Calculated properties

wurtzite BP by hybrid DFT (HSE06) -> computed band gap 1.7 eV; vs experiment: BP (F-43m): band gap 2.0 eV (300 K)
NbAlN₂ in P3m1, no. 156 by DFT (r2SCAN) -> computed band gap 0.0 eV
MnCo2Ga3 in P4/mmm, -3.6% biaxial strain in the (110) plane, other dimensions held by DFT (r2SCAN) -> net moment 0.4 μB/atom
Hg3STeSe in Cc by Stillinger-Weber (force field) -> shear modulus (Hill average) 18.08 GPa, Young's modulus (Hill average) 48.64 GPa, highest zone-centre vibration of the computed cell 333.1 cm⁻¹, energy of mixing from Hg3SSe2 and Hg3STe2 in the Cc structure 3.150 meV/atom, Poisson's ratio (Hill average) 0.345, longitudinal speed of sound in a polycrystal 3.076 km/s
Sc2Se3 in Immm by revPBE0 -> computed smallest direct gap 2.932 eV; vs experiment: Sc2Se3 (Fddd): band gap 2.13 eV
ordered MgS₀.₂₅Se₀.₇₅ in Cm, no. 8 by DFT (PBEsol) (remark: without LO-TO splitting) -> top optical phonon 324 cm-1
rutile TiO₂ by hybrid DFT (HSE06) -> lowest optical phonon at the zone centre (negative if imaginary) 76.33 cm⁻¹
MnCo2Ge in Fm-3m, at 5 GPa by DFT (PBEsol) -> density of states within about 0.2 eV of the Fermi level 0.309 states/eV per atom, mean Fermi velocity 5.181 10⁵ m/s, spin polarisation near the Fermi level 97.43 %, largest spin moment on one atom 2.960 μB; vs experiment: MnCo2Ge (Fm-3m) at ambient pressure: ordered moment 3.61 μB (for Mn, spin moment, neutron scattering)